First-principles data

Calculations on PbSnSb₂ [R3m] with PBE+D3(BJ) yield a cell volume per atom of 40 A^3/atom.
Calculations on orthorhombic tridymite (SiO2) [C2221] with revTPSS yield a cell volume per atom of 16 A^3/atom. When it is measured, the volume is 15.08 Å³/atom (diffraction).